When NiAl2 (Fm-3m) is calculated with PET-OMat-S (machine-learned potential), the speed of sound (longitudinal, polycrystalline) is 6.173 km/s, the S-wave velocity of the polycrystalline material is 3.015 km/s and the elastic-constant Debye temperature TD is 406.7 K. We ran HSEsol+SOC on NiAs-type AlAs (P6_3/mmc) (uniaxially strained by +1% along [0001]) and found that its cell volume per atom is 17.7 Å3/atom. Experimentally, unstrained AlAs (F-43m) has a volume of 22.67 Å³/atom (diffraction). We ran r²SCAN on Cd12MgGd3 (P-6m2) and found that its cell volume per atom is 23.2 Å3/atom. When Co4TaSc3 (P4/mmm) is calculated with MACE-MPA-0 (machine-learned potential), the stiffness matrix element C44 is 52.61 GPa, the isotropic Poisson ratio (VRH) is 0.302, the speed of sound (longitudinal, polycrystalline) is 5.285 km/s, the S-wave velocity of the polycrystalline material is 2.814 km/s and the elastic-constant Debye temperature TD is 379.3 K. When orthorhombic MgSiN2 (Pna21) is calculated with LAK, the cell volume per atom is 10.6 Å3/atom. When Hf4C3S (Cmmm) is calculated with rSCAN, the mean density of states in a window of roughly ±0.2 eV centred on EF is 0.219 states/eV per atom. When PtNbTa (Fmmm) is calculated with r²SCAN, the formation energy is -0.46 eV/atom. We ran LDA on BiCsTe2 (R3m) and found that its lowest optical-branch frequency at the BZ center (negative for an imaginary mode) is 49.37 cm-1.